Crystal; Space group; System; Functional; Remark; Result; measured
LuScMn2Ru2Si2Ge2; C222; superlattice with a 1 + 1 repeat; PBEsol+DMFT; -; calculated band gap 0.00 eV; -
ScCo2AlGa; Cmmm; superlattice with a 1 + 1 repeat; hybrid DFT (HSE06); -; density of states within about 0.4 eV of the Fermi level 0.403 states/eV per atom; -
TiIr2Cu; P4/mmm; -; vdW-DF-cx; doubtful: it includes the strain energy of another functional's geometry; energy of formation -0.53 eV per atom; -
OsRuN4; Pmn2_1; superlattice with a 2 + 2 repeat; DFT-PBEsol; -; "density of states within about 0.4 eV of the Fermi level 0.432 states/eV per atom; shear modulus (Hill average) 213.6 GPa; Young's modulus (Hill average) 535.8 GPa; Poisson's ratio (Hill average) 0.254; longitudinal speed of sound in a polycrystal 7.731 km/s; transverse speed of sound in a polycrystal 4.437 km/s"; -
CdSnSe; Cmme; -; DFT-PBEsol; -; density of states within about 0.4 eV of the Fermi level 0.226 states/eV per atom; -
Mg2Hg4S4TeSe; Cm; -; hybrid DFT (HSE06); -; mean distance from Hg to its 4 nearest neighbours 2.622 Å; -
KRbInCuCl6; R-3m; superlattice with a 2 + 2 repeat; DFT-PBEsol; -; volume 24.8 Å³ per atom; -
Ta6WIr5; Cmmm; -; BEEF-vdW; doubtful: it includes the strain energy of another functional's geometry; energy of formation -0.40 eV per atom; -
TaW3; Immm; -; DFT (LDA); -; density of states within about 0.4 eV of the Fermi level 0.409 states/eV per atom; -
Nb2ZrTiSi4; Pm; -; SevenNet-0 (machine-learned potential); -; volume 16.0 Å³ per atom; -
PdPbSe; Pca2_1; -; DFT-PBEsol; -; energy of formation -0.37 eV per atom; -
SnS2; I-42d; -; MACE-MPA-0 (machine-learned potential); -; "elastic constant C44 13.93 GPa; Poisson's ratio (Hill average) 0.211; longitudinal speed of sound in a polycrystal 2.467 km/s; transverse speed of sound in a polycrystal 1.493 km/s; elastic Debye temperature 158.6 K"; -
CoPtNiSi3; R3m; -; DFT-PBEsol; -; volume 13.4 Å³ per atom; -
full-Heusler Co2FeAl; -; -; HISS; -; "density of states within about 0.4 eV of the Fermi level 0.391 states/eV per atom; spin polarisation near the Fermi level -36.96 %; largest spin moment on one atom 3.221 μB"; CoFe0.5Al0.5 (Pm-3m): ordered moment = 2.68 μB (film, 10 nm, for Fe, 300 K, XMCD sum rules)
AgAu; Pmma; superlattice with a 1 + 1 repeat; hybrid DFT (HSE06); -; bulk modulus 115 GPa; -
Hf2AuIn; I4/mmm; -; rVV10; doubtful: it includes the strain energy of another functional's geometry; energy of formation -0.25 eV per atom; -